Computed values

[DFT (r2SCAN)] MgCd3ZnS3Se2 in Cm, No. 8, Cm configuration, 42% heteroatomic pairs: computed Eg = 1.67 eV
[DFT (PBEsol)] PbSnCdSe3 in Imm2, No. 44: computed Eg = 0.00 eV
[DFT (r2SCAN)] SrIrGe3 in I4mm, No. 107, uniaxial strain ∥ [110]: +0.75%: computed Eg = 0.00 eV
[B3PW91] Hg3Pb2S2Te3 in Cm, No. 8: computed Eg = 1.69 eV
[r²SCAN+D3(BJ)] C9H5F3MoO3 in P1, No. 1, P = 2 GPa: computed Eg = 3.32 eV
[rev-vdW-DF2] ZrTiSi in P-62m: computed Eg = 0.00 eV
[optB86b-vdW] NiS2 in P6_3mc, No. 186, uniaxial strain ∥ [11-20]: -3.6%: computed Eg = 0.00 eV [measured: unstrained NiS2 (vaesite, Pa-3): band gap 0.27 eV (300 K, approximate value)]
[HSE12s] wurtzite BeO in P63mc, -1.2% uniaxial strain along [1-100]: computed Eg = 10.12 eV [measured: unstrained BeO (wurtzite, P63mc): band gap 10.6 eV]
[r²SCAN+D4] AgAl2S4 in P-42m, No. 111: computed Eg = 0.00 eV
[DFT (PBEsol)] FeNi7B4 in Cmm2, No. 35, under +4.5% shear between [001] and [010]: computed Eg = 0.00 eV
[DFT (PBEsol)] ScZrTaO6 in P4_2nm, No. 102, under +1.5% shear between [001] and [110]: computed Eg = 3.28 eV
[r²SCAN+rVV10] K2Li2SrP2 in R-3m, No. 166, -3% (0001) biaxial strain: computed Eg = 0.00 eV
[hybrid DFT (HSE06)] Ca4MgZn3Ge4 in Imm2, No. 44, fixed Ba4MgZn3Ge4 cell: computed Eg = 0.00 eV
[HSE06+D3] C5H3BrOS in P2_1/c, No. 14: computed Eg = 3.53 eV
[HISS] WMo2S6, 2D form, strained +4.5% along both in-plane axes: computed Eg = 1.15 eV
[DFT (PBEsol)] BaHg4Sb2 in C2/m, No. 12: computed Eg = 0.00 eV
[DFT (r2SCAN)] SrCu in R-3m, No. 166: computed Eg = 0.00 eV
[MS-B86bl] SrCrF6 in Fm-3m, No. 225: computed Eg = 0.00 eV
[DFT (r2SCAN)] Ga4B3P7 in R3, No. 146, fixed Ga4B3As7 cell: computed Eg = 1.70 eV
[DFT (PBEsol)] Ba2TlPCl2 in P-6m2, No. 187, uniaxial strain ∥ [1-100]: -1.5%: computed Eg = 0.58 eV
[hybrid DFT (HSE06)] CSi5 in C222, No. 21, +3% (010) biaxial strain: computed Eg = 0.54 eV
[hybrid DFT (HSE06)] Ga5Al2As5Sb2 in R3m, No. 160: computed Eg = 0.40 eV
[hybrid DFT (HSE06)] NaIn3As2Se2 in P-4m2, on the lattice of CuIn3As2Se2: computed Eg = 1.53 eV
[PBEsol+DMFT] Ti2GaC in R3m, No. 160: computed Eg = 0.00 eV